Simulation summary

At the DFT (LDA) level, VCl2 (C2/m) (-2% biaxial strain in the (001) plane) shows a net magnetic moment μ of 0.00 Bohr magnetons per atom.
At the AM05 level, hcp Ag (P63/mmc) (-1.5% biaxial strain in the (0001) plane) shows a calculated band gap E_g of 0.00 eV. When unstrained Ag (Fm-3m) is measured, the band gap is 0 eV (a metal, no gap).
At the DFT (r2SCAN) level, rhombohedral Cd2SeTe (R3m) shows a c33 of 73.43 GPa, a c44 of 12.44 GPa, a Poisson's ratio (Voigt–Reuss–Hill average) of 0.354, a longitudinal wave velocity of the polycrystalline aggregate of 3.388 km s⁻¹, a v_t (polycrystal) of 1.611 km s⁻¹ and a Debye characteristic temperature from elastic data of 170.0 K.
At the PET-OMAD-S+D3(BJ) (machine-learned potential) level, tetragonal mercury(I) bromide (I4/mmm) shows a V/N of 27.5 Å³ per atom. When it is measured, the volume is 30.00 Å³/atom (diffraction).
At the DFT (LDA) level, Cd2SSe (Amm2) shows a V/N of 21.8 Å³ per atom.
At the DFT (r2SCAN) level, alpha-cristobalite SiO2 (P41212) (remark: doubtful: it includes the strain energy of another functional's geometry) shows an E_f of -3.05 eV atom⁻¹. In experiments on SiO2 (P41212), the formation enthalpy is -907.8 kJ/mol (alpha cristobalite, 298 K).
At the PBE+SOC level, a sheet of BiSbSTe2 (-1% biaxial strain in its plane) shows an E_vac − E_VBM of 5.03 eV.
At the PBE+D3(BJ) level, trigonal Zr2SeTe3 (P3m1) shows an E_f of -0.87 eV atom⁻¹.
According to DFT-PBEsol, CaAgZn (C2/m) (+0.75% biaxial strain in the (001) plane) has an a-axis length of 10.63 Å, a b of 4.586 Å, a c-axis length of 7.207 Å, a density of 5.540 g/cm³, an average nearest-neighbor distance of 2.783 Å and a minimum first-shell distance around Ca of 3.122 Å.
According to DFT (r2SCAN), monoclinic Nb4AsP3 (C2) (+2.4% biaxial strain in the (001) plane) has a maximum distance from Nb to its first-shell neighbors of 2.645 Å and a strain along the (001) plane normal of -1.003 %.
According to DFT-PBEsol, trigonal In4PSb3 (P3m1) (-1.6% biaxial strain in the (0001) plane) has an a-axis length of 4.416 Å, a c-axis length of 14.92 Å, a density of 5.640 g/cm³, an average nearest-neighbor distance of 2.697 Å, a minimum first-shell distance around P of 2.557 Å and a maximum distance from P to its first-shell neighbors of 2.648 Å.
At the DFT-PBE level, orthorhombic Zr2Nb3CN4 (Immm) (on the lattice of Ti2Nb3CN4) shows a mean density of states in a window of roughly ±0.2 eV centred on E_F of 0.376 states/eV per atom.
At the rev-vdW-DF2 level, monoclinic Pb4SSe3 (Pm) (on the lattice of Sn4SSe3) shows a calculated band gap E_g of 0.00 eV.
According to r2SCAN+D3(BJ), trigonal WMoSe3Te (P3m1) (-3.6% biaxial strain in the (0001) plane, other dimensions held) has an orientationally averaged effective hole mass (harmonic average) of 2.202 m_0, an E(ε) − E(0) of 41.87 meV per atom and an average of the two in-plane principal stresses (tension taken as positive) of -9.167 GPa.
According to DFT (LDA), trigonal YScAlN3 (P3m1) (-1.2% uniaxial strain along [1-100]) has an a-axis length of 3.132 Å, a c-axis length of 7.666 Å, a density of 5.132 g/cm³, an average nearest-neighbor distance of 2.168 Å, a minimum first-shell distance around Y of 2.315 Å and a maximum distance from Y to its first-shell neighbors of 2.328 Å.
At the DFT-PBE level, MnIr2NiAl4 (Cmmm) shows a calculated band gap E_g of 0.00 eV.
At the DFT (r2SCAN) level, hexagonal Pt2In (P63/mmc) (at 20 GPa) shows a mean density of states in a window of roughly ±0.2 eV centred on E_F of 0.257 states/eV per atom.
According to DFT-PBE, Cu2Sb-type dimanganese antimonide (+3% uniaxial strain along [001], other dimensions held) (remark: doubtful) has an E(ε) − E(0) of 4.744 meV per atom.
According to DFT-PBE, orthorhombic FeNiB2 (Pmc21) has an E_f of -0.33 eV atom⁻¹.
According to DFT-PBEsol, Sr2ZrTiO6 (I4/m) (+1.5% biaxial strain in the (110) plane) has a V/N of 13.0 Å³ per atom.
At the DFT (r2SCAN) level, rhombohedral Sn4PbGe5 (R3m) shows a mean density of states in a window of roughly ±0.2 eV centred on E_F of 0.092 states/eV per atom.
According to DFT-PBEsol, trigonal LN (+0.8% uniaxial strain along [0001]) (remark: without LO-TO splitting) has a top zone-centre optical mode of 875 cm^-1. When unstrained LiNbO3 (R-3) is measured, the highest zone-centre phonon is 738 cm⁻¹ (powder, Raman scattering).
According to DFT-PBEsol, K2BiSbF12 (Cmmm) (-1.5% uniaxial strain along [100]) (remark: doubtful) has a b of 7.694 Å, a minimum first-shell distance around K of 2.608 Å and a maximum distance from K to its first-shell neighbors of 2.633 Å.
According to BLYP+U, trigonal Ce2ZrO6 (P-3m1) (remark: doubtful) has an orientationally averaged effective hole mass (harmonic average) of 2.504 m_0.